DFT results

| compound | space group | case | functional | remark | volume [Å³ per atom] | expt. |
|---|---|---|---|---|---|---|
| CoNi3Si8 | Pm-3m | +0.75% biaxial strain in the (001) plane | DFT (PBEsol) | - | 12.9 | - |
| GeSbCl | No. 156 | - | PET-OMAD-S (machine-learned potential) | doubtful: it relaxed to a cell whose proportions differ from the given one's by over 8% | 25.0 | - |
| BiAlO3 | R3m | -2.4% biaxial strain in the (0001) plane | DFT (PBEsol) | - | 10.6 | - |
| Pb₅C₄Ge | No. 160 | under an applied pressure of 1 GPa | MACE-MPA-0 (machine-learned potential) | - | 20.7 | - |
| AgScGe₂O₆ | No. 148 | - | SevenNet-0 (machine-learned potential) | - | 14.2 | - |
| pyrite-type PdS₂ | - | - | DFT (r2SCAN) | - | 17.3 | PdS2 (Pbca): volume = 18.99 Å³/atom (diffraction) |
| AuCdIn8 | C222 | - | PW91 | - | 27.0 | - |
| YFe₂Si₂ | No. 139 | (001) plane strained biaxially by +1% | PET-OMat-S (machine-learned potential) | - | 15.0 | - |
| InAlPAs | Pm | -1.5% uniaxial strain along [010] | DFT (r2SCAN) | - | 24.0 | - |
| K2NiF4-type Sr₂ZrO₄ | - | - | MACE-MPA-0 (machine-learned potential) | - | 15.9 | - |
| ZrTaCSi | R3m | at 3 GPa | DFT (PBEsol) | - | 14.5 | - |
| Ta₅NbC₆ | No. 47 | (001) plane strained biaxially by +0.75% | DFT (PBEsol) | - | 11.1 | - |